compound; symmetry; case; theory; calculated electronic band gap [eV]; experiment
Li2PbGeS4; I-4; -; HSE06; 2.10; Li2PbGeS4 (I-42m): band gap = 2.41 eV
ordered Ta0.2Nb0.8N; P-6m2; (11-20) in-plane biaxial strain of -2.4%; r²SCAN; 0.00; -